Simulation summary

When NiPaS₃Sr in Cmcm, no. 63 is calculated with r²SCAN, the atomic volume is 21.3 Å³ per atom. When K3Na(SeO3)2 in P-3m1 is calculated with r²SCAN, the atomic volume is 17.5 Å³ per atom. When GaHfNi₆ in P4/mmm, no. 123 is calculated with r²SCAN, the atomic volume is 11.8 Å³ per atom. We ran r2SCAN+U on CrCuO₈W₂ in C2/c, no. 15 and found that its atomic volume is 10.8 Å³ per atom. We ran r²SCAN on CdLi₂P₂Zn in R3m, no. 160 and found that its atomic volume is 17.2 Å³ per atom. When O₈P₂TaTl in C2/m, no. 12 is calculated with r²SCAN, the atomic volume is 15.8 Å³ per atom. When O₄PTm in I4₁/amd, no. 141 is calculated with r²SCAN, the atomic volume is 11.5 Å³ per atom. In experiments on O4PTm (I41/amd), the volume is 11.62 Å³/atom (diffraction). When YMgPd5As2 in P4/mmm is calculated with r²SCAN, the atomic volume is 16.9 Å³ per atom. When AtTeY in Pmmn, no. 59 is calculated with r2SCAN+rVV10, the atomic volume is 39.4 Å³ per atom. When BaPtAuBiSb in P21/m is calculated with r2SCAN+rVV10, the atomic volume is 26.0 Å³ per atom. We ran r²SCAN on Ti4Au3Zn2 in C2/m and found that its atomic volume is 16.2 Å³ per atom. When CsSe₄Tl₂V in I4̄2m, no. 121 is calculated with r2SCAN+rVV10, the atomic volume is 31.7 Å³ per atom.